compound; space group; system; functional; calculated band gap [eV]; measured
Cl2P2VZr; -; 2D sheet, at the lattice parameters of ZrVAs2Cl2; revPBE; 0.00; -
orthorhombic HfMoN2; No. 58; +0.5% uniaxial strain parallel to [010]; PBEsol; 0.00; -
tetragonal BaHf2O6Sr; No. 123; -; GW (G₀W₀@PBE); 5.09; -
triclinic GeS3SeSn; No. 1; (001) in-plane biaxial strain of +3%, no out-of-plane cell relaxation; HSE06@PBE; 2.94; -
alpha-Al2O3; -; under an applied pressure of 10 GPa; GW (G₀W₀@PBE); 9.39; Al2O3 (α, R-3c) at ambient pressure: band gap 8.8 eV (direct)
SrMgF4; P4/nmm; -; vdW-DF-cx; 5.96; -
HfSi3C3Sn; P3m1; -; LAK; 0.00; -
rhombohedral Hf2O10Zr3; No. 166; -; LAK; 4.02; -
cubic AgCu2Sb; No. 216; under an applied pressure of 4 GPa; LDA; 0.00; -
monoclinic GeO6Si2; No. 5; -; LAK; 5.48; -
Te2Zr; -; 2D sheet; HSE06@PBE; 0.92; -
monoclinic MgPb4S3Se2; No. 8; applied [001]–[010] shear of +1.5%; mBJ; 1.30; -
tetragonal Co3Nb2Ru3; No. 115; -; RPBE; 0.00; -
cubic As4GaIn3; No. 215; -; r2SCAN; 0.00; As4GaIn3 (alloy, F-43m): band gap 0.57 eV (13 K, photoluminescence)
trigonal CdFMgN; No. 156; -; PBEsol; 0.00; -
LiCdH2; P4/mmm; -; vdW-DF-cx; 0.00; -